First-principles data

Compound & Symmetry & Case & observed & Theory & Remark & Result \\
\hline
Lu3CuO6 & P-1 & (1-10) surface & - & r²SCAN+U & - & ionization energy 6.3 eV \\
Gd3InO6 & R-3 & - & - & r²SCAN & - & phonon mean free path at which the normalized cumulative κ$_{L}$ reaches 0.5 (BTE with r2SCAN, T = 300 K) 116.0 nm; 4-phonon to total scattering rate ratio for heat-carrying modes (phonon BTE, r2SCAN, 300 K) 2.8 % \\
Y5Ir4Ge10 & P4/mbm & - & - & r²SCAN & - & total magnetic moment per atom 0.0 μ_B/atom \\
HgTeSe$_{2}$ & P4$_{2}$/mmc & - & - & rev-vdW-DF2 & - & total magnetic moment per atom 0.0 μ_B/atom \\
BaCu$_{2}$O$_{3}$ & Cmmm & - & - & r²SCAN+U & - & modulus of rigidity (G) 46 GPa; Young's modulus E 118 GPa \\
rubidium tetrafluoroaluminate (RbAlF$_{4}$) & P4/mbm & - & - & r²SCAN+rVV10 & - & total magnetic moment per atom 0.0 μ_B/atom \\
luzonite-type InGa$_{3}$P$_{4}$ & - & - & - & a fit to the RPA's screening (on r²SCAN's bands) & - & range-separation parameter of the model dielectric function 1.22 Å⁻¹ \\
Na$_{2}$PtO$_{2}$ & Immm & - & - & derived from AMSET without the carriers' screening of phonons (r²SCAN's bands fitted to HSE06's, with spin-orbit coupling), and from the phonons' Boltzmann equation (r²SCAN) & - & peak p-type ZT at 600 K with the lattice thermal conductivity scaled from 300 K 0.0339 \\
Ag2GeS3 & Cc & - & - & PBEsol, with HSE06's band energies & - & relative contribution of acoustic phonons to the resistivity for conduction electrons, to the nearest 5 per cent 5 %; electron transport lifetime τ$_{tr}$ 55 fs; electron mobility along the highest-mobility axis (full matrix elements) 560 cm² V⁻¹ s⁻¹; thermopower magnitude at an electron density of 10¹⁸ cm⁻³ from the same model 260 μV K⁻¹; n-type density-of-states effective mass from HSE06 bands 0.20 m0; electron weighted mobility μ$_{w}$ (mobility × DOS mass^(3/2)) 41 cm² V⁻¹ s⁻¹ \\
Sc$_{3}$NiSi$_{3}$ & C2/m & - & - & r²SCAN & - & width of the photon-energy interval showing hyperbolic behaviour 0.00 eV; CIELAB chroma 2; CIELAB lightness 73; a* value -1; CIELAB yellow-blue coordinate b* 1; smallest principal value of ħω_p 2.15 eV \\
K$_{2}$MnCr$_{2}$S$_{6}$ & Cm & - & - & r²SCAN & - & K$_{0}$ 49 GPa \\
Rb2LaCl5 & Pnma & - & - & r²SCAN & - & modulus of rigidity (G) 10 GPa; Young's modulus E 26 GPa \\
Cu$_{2}$ZnGeTe$_{2}$S$_{2}$ & C2 & - & - & AMSET without the carriers' screening of phonons (r²SCAN's bands fitted to HSE06's, with spin-orbit coupling) & - & electron mobility at 300 K (AMSET) 938 cm² V⁻¹ s⁻¹; (S²σ)_max (n-type, T = 300 K, AMSET) 14.4 μW/(cm K²); AMSET thermopower at n = 10¹⁹ cm⁻³ and T = 300 K -158 μV K⁻¹; maximum n-type thermoelectric figure of merit at 300 K for an assumed κ$_{L}$ 0.29; electron drift mobility along the second-best axis at T = 300 K from AMSET 993 cm² V⁻¹ s⁻¹; polar optical phonon scattering rate of electrons in the pure crystal at 300 K 9.2 per ps \\
SrBiO$_{2}$Cl & Cmcm & - & - & r²SCAN+rVV10 & - & calculated density 6.17 g/cm3; E$_{hull}$ (compound itself excluded from the hull) -55 meV per atom; cohesive energy 4.57 eV/atom \\
Tl$_{2}$CdSiTe$_{4}$ & I-42m & - & density = 7.075 g/cm³ (tetragonal, X-ray density) & r²SCAN+rVV10 & - & calculated density 6.99 g/cm3; E$_{hull}$ (compound itself excluded from the hull) -20 meV per atom; cohesive energy 2.96 eV/atom \\
(2 0 1)-oriented melilite-type Ca$_{2}$BeSi$_{2}$O$_{7}$ surface & - & - & - & r²SCAN & - & specific surface energy 1.2 J m-2 \\
LiBeAs & P4/nmm & - & volume = 14.57 Å³/atom (diffraction) & r²SCAN & - & volume 14 Å³ per atom \\
mitrofanovite Pt$_{3}$Te$_{4}$ & - & - & - & Eliashberg theory (on r²SCAN's linear response, with PBEsol's spin-orbit correction) & - & Sommerfeld constant from r2SCAN with any spin-orbit coupling correction included 7.07 mJ/(mol K²); anisotropic Migdal–Eliashberg critical temperature T$_{c}$ (r²SCAN, SOC-corrected where applicable) 0.0 K; electron-phonon mass enhancement parameter λ 0.31; isotropic Migdal–Eliashberg critical temperature 0.0 K; λ × mean-squared phonon energy from r2SCAN (SOC correction included, if any) 51 meV²; logarithmic average phonon frequency ω$_{log}$ in r2SCAN, including any spin-orbit correction 10.0 meV \\
MgPtF$_{6}$ & Fm-3m & - & - & r²SCAN & - & electronic contribution to the dielectric constant from r2SCAN 2.22 \\
Lu$_{2}$O$_{2}$(O$_{2}$) & C2/m & - & - & r²SCAN & - & K$_{0}$ 174 GPa \\
Pb$_{3}$CdSe$_{4}$ & R-3m & - & - & HSE & - & calculated E$_{g}$ 0.9 eV \\
Ga5As3Se3 & Cm & (101) surface & - & r²SCAN & - & specific surface energy 0.6 J m-2 \\
B-type holmium(III) oxide & - & - & - & r²SCAN+rVV10 & 4f moments left out & total magnetic moment per atom 0.0 μ_B/atom \\
MgAl$_{2}$Te$_{2}$S$_{2}$ & R-3m & - & - & G0W0 from r²SCAN & - & G₀W₀ onset energy for fast impact ionization by hot electrons 7.08 eV; calculated G0W0 band gap used for the impact ionization rates 3.70 eV; G0W0 onset of fast hole-initiated impact ionisation 10.5 eV; hot-electron lifetime 15 eV above the conduction band edge (G0W0) 0.59 fs \\
Ca$_{2}$PF & Pmmn & - & - & Boltzmann equation in r²SCAN & - & proportion of κ$_{L}$ due to wave-like phonon tunnelling at 300 K (Boltzmann equation, r2SCAN) 4.20 %; lattice thermal conductivity anisotropy ratio κ$_{max}$/κ$_{min}$ at 300 K (BTE, r2SCAN) 1.51; lowest directional κ$_{L}$ at 300 K (r2SCAN, phonon BTE) 5.34 W/(m K); average phonon linewidth-to-frequency ratio at 300 K from the Boltzmann transport equation with r2SCAN 1.54 %; mean phonon thermal conductivity at 300 K calculated with the r2SCAN functional 6.7 W/(m K) \\
Zr$_{4}$RhAg & P4/mmm & - & - & r²SCAN & - & majority-minus-minority spin polarisation of the current 0.00 %; minimum plasma energy ħω_p over all directions 2.59 eV; ħω_p (largest principal component) 3.97 eV; ρλ product 16.8 10⁻¹⁶ Ω m²; resistivity–mean free path product along the most favorable axis 13.5 10⁻¹⁶ Ω m²; resistivity times electron mean free path along the axis where the product is largest 32.6 10⁻¹⁶ Ω m² \\
Ag$_{2}$Ga$_{2}$SeS$_{3}$ & C2 & - & - & PBEsol, with the gap widened to HSE06's & - & optical dielectric constant ε$_{∞}$ with the gap opened to match HSE06 6.4; static relative permittivity ε$_{r}$ with the bandgap opened to match HSE06 9.5 \\
Zr5Pt3 & P63/mcm & - & - & r²SCAN & - & ΔH$_{f}$ -0.9 eV/atom \\
SrTiN$_{2}$ & P4/nmm & - & - & r²SCAN & - & ΔH$_{f}$ -1.6 eV/atom \\
(3 1 2)-oriented RbHg$_{2}$In$_{4}$ surface & I4/mmm & - & - & r²SCAN+rVV10 & - & specific surface energy 0.4 J m-2 \\
La4Ti3O12 & R-3 & - & - & r²SCAN & - & lattice contribution to the thermal conductivity at 300 K, maximized over direction (Boltzmann equation, r2SCAN functional) 2.85 W/(m K) \\
Ca$_{2}$LaZn & I4/mmm & - & - & Meep, on r²SCAN+rVV10 & - & contrast for dense lines and spaces on the mask 93.9 %; reticle-induced offset in best focus between two pitches 12.3 nm \\